DFT results

| compound | space group | system | measured | method | remark | result |
|---|---|---|---|---|---|---|
| orthorhombic Ir1 O5 W1(010) slab | Amm2, No. 38 | d_slab = 9.8 Å | - | PBEsol | - | work function 5.2 eV |
| beta-trisilicon tetranitride | P63/m, No. 176 | neutral N antisite on the Si site, 28-site supercell, μ_N at the N-rich limit | - | PET-OMat-S (machine-learned potential) | - | formation energy 7.0 eV |
| monoclinic ordered SnS1.8Se0.2 | Cm, No. 8 | 2D sheet, 1L | - | PBE+D3(BJ) | - | computed smallest direct gap 1.150 eV |
| CoNiGe2 | Pmn21 | - | - | SevenNet-0 (machine-learned potential) | - | volume 13 Å³ per atom |
| trigonal Se1 Te1 V1 | P3m1, No. 156 | 2D sheet, 1L | - | LDA | - | largest spin moment on one atom 0.571 μB |
| TaVO5 | P21/m | (010) surface, 3.7 Å film | - | r2SCAN | - | surface energy 0.6 J/m² |
| cuprite (dicopper oxide) | - | (111) surface, d_slab = 10.0 Å | Cu2O (cuprite, Pn-3m): electron affinity = 3.2 eV | PBEsol+D3(BJ) | - | electron affinity 4.4 eV |
| LiAgGa2Te4 | I-4 | - | - | PET-MAD-S 1.6+D3(BJ) (machine-learned potential) | - | volume 30 Å³ per atom |
| FeS | P4/nmm | sheet, 3 layers | - | PBE+D3(BJ) | doubtful | work function 4.8 eV |
| GaAlNAs | P3m1 | (11-20) surface, 3.5 Å film | - | PBEsol | - | mean distance to the nearest neighbour 1.956 Å; distance between the film's outermost nuclei 2.942 Å; shortest distance between two atoms 1.787 Å |
| orthorhombic Be1 S2 Te1 Zn2(010) slab | Imm2, No. 44 | d_slab = 3.9 Å | - | PBE | - | electron affinity 2.8 eV |
| zinc-blende Si0.5Ge0.5(110) slab | F-43m, No. 216 | 9.8 Å thick hydrogen-passivated film | - | HSE06@PBE | - | computed smallest direct gap 1.674 eV |